* PbIn2HgI3Cl in P1, #1, P1 order with 40% unlike pairs: DFT (r2SCAN) calculated electronic band gap 1.46 eV
* Mo2ScB6 in P6/mmm, #191: DFT (LDA) D(E) averaged from about 0.4 eV below to about 0.4 eV above EF 0.412 states/eV per atom
* SnNbTiHf in P4mm, #99: HSE12 elastic tensor component C13 97.84 GPa, elastic tensor component C33 215.1 GPa, elastic tensor component C44 81.64 GPa, Poisson's ratio (Voigt–Reuss–Hill average) 0.306, polycrystalline longitudinal elastic wave velocity vl 4.817 km/s, polycrystalline shear wave velocity 2.548 km/s
* Sb3InTe6 in R3m, #160: r2SCAN+D3(BJ) E_form -0.20 eV/atom
* Cu2GeSe3 in Cmc21, #36, -1% biaxial strain in the (010) plane: DFT (PBEsol) cell volume per atom 21.0 A^3/atom [experimental value: unstrained Cu2GeSe3 (Cc): volume 21.48 Å³/atom (293 K, diffraction)]
* WMnBaO6 in P312, #149: DFT (r2SCAN) elastic tensor component C44 35.26 GPa, highest spin magnetic moment among all atomic sites 2.838 Bohr magnetons, Poisson's ratio (Voigt–Reuss–Hill average) 0.318, polycrystalline longitudinal elastic wave velocity vl 5.165 km/s, polycrystalline shear wave velocity 2.666 km/s, elastic-constant Debye temperature TD 364.7 K
* IrCr8 in I4/mmm, #139, +1.5% uniaxial strain along [001]: DFT (PBEsol) D(E) averaged from about 0.2 eV below to about 0.2 eV above EF 1.049 states/eV per atom, energy difference ΔE with respect to the unstrained lattice 3.259 meV/atom, uniaxial stress σ (positive in tension) 5.804 GPa
* CdZnSe4 in P21/c, #14: DFT (r2SCAN) hole eff. mass (directional harmonic avg.) 0.406 m0